Calculated properties

| formula | space group | functional | remark | result | experiment |
|---|---|---|---|---|---|
| tetragonal CoSr3O4Cl | P4mm | r2SCAN+U | - | largest atomic moment 2.72 μB; magnetisation 0.00 T; lead of parallel spins over the best other order -248 meV per magnetic atom | - |
| cubic MnMgCs2F6 | Fm-3m | r2SCAN+U | the magnetic order is undecided | largest atomic moment 4.35 μB; magnetisation 0.00 T; lead of parallel spins over the best other order 0.0 meV per magnetic atom | - |
| tetragonal GdBa2KO4 | P-42_1c | r2SCAN+rVV10 | the magnetic order is undecided | largest atomic moment 6.80 μB; magnetisation 0.49 T; lead of parallel spins over the best other order 0.0 meV per magnetic atom | - |
| tetragonal spinel V2MnO4 | I4_1/amd | r2SCAN | - | largest atomic moment 3.90 μB; magnetisation 0.15 T | V2MnO4 (Fd-3m): ordered moment 4.2 μB (for Mn, roughly, at 5 K, by neutron diffraction, on a powder); V2MnO4 (spinel, Fd-3m): saturation moment per atom 0.3 μB |